Computed values

[DFT-PBE] CsCl-type SrCd: mean density of states in a window of roughly ±0.4 eV centred on EF = 0.754 states/eV per atom, direction-averaged ωp = 4.774 eV, directionally averaged resistivity–mean free path product = 14.94 10⁻¹⁶ Ω m²
[r²SCAN+rVV10] ZnO (P42/mnm), P substituting for O, under +3% of biaxial strain in the (001) plane, 1 in 16: net magnetic moment of the simulation cell (spin only) = 1 μB, maximum site-projected spin moment = 0.229 μB
[DFT-PBEsol] RuCoIrNiSi₈ (Pmm2): ΔEf = -0.49 eV atom⁻¹
[DFT-PBEsol] BaNCSCl (P2₁/m), (010) surface, 6.9 Å film: CBM depth below vacuum = 1.64 eV
[PBE0] Ti₄N₄Cl₃Br (Fmm2), atomically thin sheet, 1 layer: calculated minimum vertical band gap = 2.335 eV
[DFT-PBEsol] palladium, (111)-oriented film, about 11 Å thick: calculated VBM–CBM gap = 0.00 eV
[PBEsol+D3] Ga2TeSe (R3m), sheet, 3 layers: energy of cleavage = 0.41 J/m^2
[r²SCAN+rVV10] MgSn₅O₆ (Pmm2): atomic volume = 17.1 Å3/atom
[PBE+D3(BJ)] WMoS₂Se₂ (P6̄m2), point defect v_S⁰, 24-atom cell: mean outward NN displacement Δr around the defect = -0.040 angstrom, largest displacement of a host atom = 0.045 angstrom
[PBE+D3(BJ)] γ-gallium monoselenide: lattice parameter along the a axis = 3.774 angstrom, unit cell dimension c = 23.70 angstrom, crystallographic density Dx = 5.069 g/cm³, mean nearest-neighbour (NN) spacing = 2.459 angstrom, mean interlayer d-spacing = 7.899 angstrom [experiment: a = 3.755, c = 23.91 Å (γ (3R)); GaSe (hexagonal, P63/mmc): density 5.03 g/cm³]
[PET-MAD-S 1.6 (machine-learned potential)] 2H-silver cobaltite, (112̄0) surface, 7.1 Å film: E_surf = 1.72 J/m^2
[PBE+D3(BJ)] alpha-cristobalite silicon(IV) oxide, (001) surface, 10.6 Å film: IP = 8.06 eV [experiment: SiO2 (amorphous): ionisation energy 9.4 eV]
[DFT-PBEsol] Zn₂CdHgS₄ (P4̄2m): ΔEf = -0.64 eV atom⁻¹
[PET-OMat-S (machine-learned potential)] SnPb₂SiCGe₃ (Amm2), (010) surface, 8.3 Å film: E_surf = 0.60 J/m^2
[PET-MAD-S 1.6 (machine-learned potential)] CdCuGe (Ima2): Hill shear modulus = 20.84 GPa, aggregate Young's modulus Y (VRH) = 57.99 GPa
[DFT-PBE] CdSnO3 (C2/m), neutral Sn vacancy, 30-atom cell: calculated largest eigenvalue gap in the neighborhood of the Fermi level = 0.496 eV, calculated E_LUMO − E_HOMO = 0.000 eV [experiment: undoped CdSnO3 (Pnma): band gap 3.0 eV (powder)]
[r²SCAN+rVV10] iron monosulfide (P4/nmm): ΔEf = -0.37 eV atom⁻¹ [experiment: FeS (Fe-rich pyrrhotite): formation enthalpy -23.9 kcal/mol, or -0.518 eV/atom]
[SCAN] Sb6Se4Te5 (P1): calculated E_LUMO − E_HOMO = 0.125 eV
[DFT-PBEsol] TeSe (C2), (100) surface, 22.3 Å film: mean nearest-neighbour (NN) spacing = 2.613 angstrom, geometric slab thickness excluding atomic radii = 20.36 angstrom, closest atom–atom distance = 2.530 angstrom
[DFT-PBE] KMnP (P4/nmm), (100) surface, 5.7 Å film (remark: not the ground state): net spin moment = 0.85 μB/atom
[DFT-HSE06] SnPbSeTe (P4/nmm), (100) surface, 4.4 Å film: calculated minimum vertical band gap = 1.749 eV
[MACE-MPA-0 (machine-learned potential)] In₂GaPAs₂ (Imm2), (100) surface, 4.2 Å film: E_surf = 0.43 J/m^2
[DFT-PBE] Ga₃PSb₂ (I4̄m2), (100) surface, 6.3 Å film: mean nearest-neighbour (NN) spacing = 2.537 angstrom, geometric slab thickness excluding atomic radii = 4.931 angstrom, closest atom–atom distance = 2.379 angstrom
[PET-OMAD-S (machine-learned potential)] HfPtS₂Se₂ (Pm), point defect v_Hf⁰, 24-atom cell, from the pure elements (remark: doubtful: it includes the strain energy of another functional's geometry): E_f = 7.34 eV